First-principles data

Formula; Symmetry; experiment; Functional; r²SCAN energy gap with spin-orbit interaction [eV]
ilmenite-type LiTaO3; R-3; LiTaO3 (R3c): band gap = 4.7 eV; r2SCAN with spin–orbit coupling; 4.98
Fr2PbI2Cl2; I4/mmm, tetragonal; -; r2SCAN with spin–orbit coupling; 1.88
Cs2PbCd2S4; C2/m; -; r2SCAN with spin–orbit coupling; 1.97
Ca2RuP4; P21/c; -; r2SCAN with spin–orbit coupling; 0.34
C31H32BrN3O3; P1, triclinic; -; r2SCAN with spin–orbit coupling; 3.19
Li2GaBO4; I-4, tetragonal; -; r2SCAN with spin–orbit coupling; 5.35
PdC10N2H10I2; C2/m, monoclinic; -; r2SCAN with spin–orbit coupling; 1.83
Li2SrSiS4; I-42m, tetragonal; band gap = 3.94 eV (tetragonal); r2SCAN with spin–orbit coupling; 3.19
Rb2Y4Cu4S9; C2/m, monoclinic; -; r2SCAN with spin–orbit coupling; 1.10
Rb2AuBi; Cmcm, orthorhombic; -; r2SCAN with spin–orbit coupling; 1.24
FrKI2; R-3m, rhombohedral; -; r2SCAN with spin–orbit coupling; 3.92
CaAgScTe3; Cmcm; -; r2SCAN with spin–orbit coupling; 0.41
CsNa2Be6(BO3)5; C2; -; r2SCAN with spin–orbit coupling; 5.01
AuGe12Si16P3; P1, triclinic; -; r2SCAN with spin–orbit coupling; 0.11
C13H7F6N5; C2/c, monoclinic; -; r2SCAN with spin–orbit coupling; 3.38
Ca2CuP; P21/m; -; r2SCAN with spin–orbit coupling; 0.07
C12H13NO3RuSi; P-1, triclinic; -; r2SCAN with spin–orbit coupling; 2.73
C12H11IN2S; Cc, monoclinic; -; r2SCAN with spin–orbit coupling; 2.96
Ag2HPO4; P3112; -; r2SCAN with spin–orbit coupling; 1.71
InSbSe3; Cmc21; InSbSe3 (α, orthorhombic): band gap = 1.1 eV; r2SCAN with spin–orbit coupling; 0.39
CsK2AuO; P4/mmm, tetragonal; -; r2SCAN with spin–orbit coupling; 0.09
PtSBr2; P-1, triclinic; -; r2SCAN with spin–orbit coupling; 1.59
PbP2O7; P21, monoclinic; -; r2SCAN with spin–orbit coupling; 2.58
BN (boron nitride); P-6m2, hexagonal; optical gap = 6.04 eV (deep-UV cryogenic micro-photoluminescence of the exciton); r2SCAN with spin–orbit coupling; 4.90